Calculated properties

Zr4NiP (space group P4/mcc) / LDA / N(E) within ~0.4 eV of E$_F$: 0.962 states/eV per atom
tungsten ruthenium boride WRuB$_4$ (space group P$\bar{6}$m2, #187), (11$\bar{2}$0) facet, 5.8 Å thin film / PBEsol / theoretical band gap: 0.0 eV
MgSc2Ge2 (space group P4/mbm) / HSE06 (remark: doubtful: it includes the strain energy of another functional's geometry) / E$_{form}$: -0.8 eV/atom
TaPd6Cu5, (010) film, about 12 Å thick ({110} on the underlying tetragonal axes), with Ni for the outermost Cu / HSE06 / N(E) within ~0.2 eV of E$_F$: 0.243 states/eV per atom / degree of spin polarisation around E$_F$: -3.09 % / largest atomic spin magnetic moment: 1.043 μ_B
Pd$_4$Fe$_2$Se$_3$S (space group Cm, #8) / PBEsol / atomic volume: 15 Å³ per atom
Ta2PtPd4 (space group C2/m), (100) surface, 4.4 Å film / SOGGA (remark: doubtful: it includes the strain energy of another functional's geometry) / surface formation energy: 2.5 J/m^2
Au9CuIn2 (space group P4/mmm), neutral In-on-Au antisite (site 4 of 4), 24-atom cell, from the pure elements / HSE06 (remark: doubtful: it includes the strain energy of another functional's geometry) / E$_{form}$: 0.0 eV
Mg2Zn3Se4Te (space group R3m), (11-20) surface, 6.2 Å film / HSE06 / mean NN distance: 2.474 Å / distance between the top and bottom atomic planes of the slab: 5.036 Å / minimum interatomic distance: 2.388 Å
intermetallic RhAu$_3$Cu$_4$ (space group C2/m, #12), (100) facet, 10.0 Å thin film / r²SCAN / surface formation energy: 1.6 J/m^2
mitrofanovite Pt$_3$Te$_4$, Sc$_\text{Pt}$ defect (next to 3 Pt and 3 Te), 1/12 substitution / optB88-vdW / N(E) within ~0.4 eV of E$_F$: 0.408 states/eV per atom
intermetallic HfZrAg (space group P4/nmm, #129), Au$_\text{Ag}$ defect, 1/8 substitution / vdW-DF-cx / N(E) within ~0.4 eV of E$_F$: 0.936 states/eV per atom
HfTiTa2Cr2 (space group C2/m) / MS-PBEl / N(E) within ~0.4 eV of E$_F$: 0.950 states/eV per atom
neptunium sulfide NpS$_2$ (space group P4/nmm, #129), P$_\text{S}$ defect (8-fold site), 1/16 substitution / r²SCAN / N(E) within ~0.4 eV of E$_F$: 0.791 states/eV per atom / degree of spin polarisation around E$_F$: 83.65 % / total spin moment per cell: 29.52 μ_B / largest atomic spin magnetic moment: 3.515 μ_B
calcium diiodide, Se$_\text{I}$ defect in a sheet, 1/24 substitution / HSE06 / theoretical largest eigenvalue gap in the neighborhood of the Fermi level: 3.202 eV / theoretical energy gap between occupied and unoccupied states: 1.758 eV / total spin moment per cell: 1 μ_B / largest atomic spin magnetic moment: 0.688 μ_B
ZnNa$_2$PH (space group P2$_1$/m, #11), (100) facet, 17.9 Å thin film / HISS / E$_{vac}$ − E$_{VBM}$: 2.6 eV
AlZn$_2$NO$_2$ (space group Cmc2$_1$, #36), (100) facet, 14.2 Å thin film / WC (remark: doubtful: it includes the strain energy of another functional's geometry) / surface formation energy: 0.9 J/m^2
La5As4S (space group Fmmm), Bi substituting for As (site 1 of 2), 1 in 12 / rev-vdW-DF2 / N(E) within ~0.4 eV of E$_F$: 0.235 states/eV per atom
Zr$_3$GeO$_8$ (space group I$\bar{4}$2m, #121), Rh$_\text{Zr}$ defect (8-fold site), 1/6 substitution / HSE06 (remark: doubtful: it includes the strain energy of another functional's geometry) / ΔE$_{sub}$: 11.5 eV
Sr$_4$Zn$_2$As$_2$BiSb (space group Cm, #8) / PBEsol / Hill shear modulus: 25.21 GPa / polycrystalline Young's modulus (Hill): 61.57 GPa / ω$_{max}$(Γ) of the simulation cell: 222.7 cm⁻¹ / excess enthalpy over a mechanical mixture of Cmc21 Sr$_2$ZnAsBi and Cmc21 Sr$_2$ZnAsSb: 0.699 meV/atom / VRH Poisson's ratio: 0.221 / isotropic aggregate V$_P$: 3.611 km/s
strontium silver silicide SrAgSi (space group P6$_3$/mmc, #194), Ge$_\text{Si}$ defect, 1/8 substitution / r²SCAN+D3(BJ)-ATM / N(E) within ~0.4 eV of E$_F$: 0.689 states/eV per atom
intermetallic Ca$_3$Zn$_9$InGa$_2$ (space group Fmm2, #42) / PBEsol / atomic volume: 19 Å³ per atom
intermetallic LaScAl$_4$ (space group F$\bar{4}$3m, #216), Zr$_\text{Sc}$ defect, 1/4 substitution / rMS-RPBEl / ΔE$_{sub}$: 0.0 eV
In$_2$Cu$_2$SiGeSe$_8$ (space group C2, #5) / PBEsol / E$_{form}$: -0.4 eV/atom
CsRb4Br5 (space group I4/mmm), (100) surface, 9.8 Å film / optB88-vdW / E$_{vac}$ − E$_{CBM}$: 2.0 eV
palladium platinum silicide PdPtSi$_2$ (space group Pmn2$_1$, #31) / MACE-MPA-0 (machine-learned potential) / E$_{form}$: -0.6 eV/atom
Cs2SnZn2Te4 (space group C2/m) / PBEsol (remark: without LO-TO splitting) / maximum zone-center phonon frequency (no LO-TO splitting): 192 cm⁻¹
scandium aluminum nitride Sc$_5$AlN$_6$ (space group Pmmm, #47), neutral V$_\text{Sc}$ defect (site 3 of 3), 48-atom host supercell / r²SCAN / average outward breathing displacement of the defect's nearest neighbours: 0.099 Å / displacement d$_{max}$ of the most displaced host atom: 0.132 Å
ordered inverse spinel dimagnesium titanate / MACE-MPA-0 (machine-learned potential) / E$_{form}$: -3.0 eV/atom [experimental value: Mg2TiO4 (alloy, Fd-3m): formation enthalpy = -2163 kJ/mol (298 K, quoted from thermochemical tables)]
CdAg$_2$SiS$_2$Se$_2$ (space group C2, #5), Zn$_\text{Ag}$ defect, 1/8 substitution / r²SCAN / cell parameter a: 12.73 Å / cell length b: 5.784 Å / c-axis lattice parameter: 5.784 Å / average bond length at the dopant site (4 nearest neighbors): 2.430 Å / volume change per atom: -0.004 %
iron palladium boride Fe$_2$PdB$_2$ (space group P4/mbm, #127) / HSE06 / magnetic moment: 1.2 μ_B/atom
TiMoSe2Te2 (space group C2/m) / vdW-DF2 / E$_{form}$: -0.5 eV/atom
Sn$_2$GeSi$_3$C$_2$ (space group Pmm2, #25) / LAK / N(E) within ~0.4 eV of E$_F$: 0.205 states/eV per atom